Formula & Symmetry & System & Method & Remark & Volume per atom [Å³ per atom] & expt. \\
\hline
CsMnCl3 & R-3m & - & GGA-PBEsol & not the ground state & 26.9 & volume = 27.94 Å³/atom (diffraction) \\
SiGe & P3m1 & pressurized to 1 GPa & GFN1-xTB (tight binding) & - & 22.8 & - \\
HfSnPtSe$_6$ & P3m1 & uniaxial strain ε = +1% along [1$\bar{1}$00] & PBE+D3(BJ) & - & 23.4 & - \\
Tm$_3$Fe$_{13}$C$_2$ & P6/mmm & - & GGA-PBE & - & 12.9 & - \\
Ta$_3$W$_2$C$_5$ & I4/mmm & pressurized to 2 GPa & GGA-PBE & - & 10.9 & - \\
Pb3HfZr2O9 & P3m1 & +3% biaxial strain in the (0001) plane & GGA-PBEsol & - & 14.9 & - \\
cubic elpasolite Rb$_2$KVF$_6$ & - & - & GGA-PBEsol & - & 17.2 & volume = 17.36 Å³/atom (diffraction) \\
In$_2$AsSb & P3m1 & - & GGA-PBEsol & - & 31.1 & - \\
TaNbN$_2$ & P$\bar{6}$ & - & PET-OMat-S (machine-learned potential) & - & 11.7 & - \\
MgZnO$_2$ & P3m1 & - & GGA-PBE & - & 12.3 & - \\
TiMo$_2$SnS$_8$ & C2/m & - & r²SCAN & - & 20.6 & - \\
HfTiGeSi$_3$ & C2 & uniaxial strain ε = -1% along [100] & GGA-PBEsol & - & 15.1 & - \\